| crystal | symmetry | system | theory | remark | mean atomic volume [Å3/atom] | experiment |
|---|---|---|---|---|---|---|
| rhombohedral NaAgNb2O6 | R3 | - | AM05 | - | 12 | - |
| μ-Nb6Fe7 | - | +2% (0001) biaxial strain | PBE | - | 14 | - |
| NaAgH2O2 | Pma2 | -1.2% biaxial strain in the (010) plane | PBEsol | - | 10 | - |
| trigonal InBSb2 | P3m1 | - | PBEsol | - | 25 | - |
| BaSnN2C2S2Cl2 | Pm | - | SevenNet-l3i5 (machine-learned potential) | - | 24 | - |
| monoclinic Sc4N3F3 | C2 | - | PBE | - | 13 | - |
| tetragonal AgCuAl2 | P4mm | -1.5% uniaxial strain parallel to [100] | EAM (force field) | - | 16 | - |
| NbP | I41md | - | PET-OMat-S+D3(BJ) (machine-learned potential) | - | 16 | - |
| monoclinic Ge3Sn | C2/m | - | PBE | - | 27 | - |
| monoclinic ZrTi3Si3Ge | Pm | - | PET-OMat-S (machine-learned potential) | - | 16 | - |
| trigonal GaAlN2 | P3m1 | +2% uniaxial strain parallel to [0001] | PBEsol | - | 11 | - |
| orthorhombic Pb3HfNb2O9 | Cmmm | - | PBEsol | - | 13 | - |
| cubic LaGeAlTiO6 | F-43m | - | PBEsol | - | 11 | - |
| hexagonal FeAs | P63/mmc | - | PET-OMat-S (machine-learned potential) | - | 14 | FeAs (Pnma): volume 13.82 Å³/atom (diffraction) |
| orthorhombic HfZrTi2O8 | Pmm2 | P = 5 GPa | PBEsol | - | 10 | - |
| rhombohedral Bi2FeAlO6 | R3 | +2.4% uniaxial strain parallel to [1-100] | SevenNet-0 (machine-learned potential) | not the ground state | 12 | - |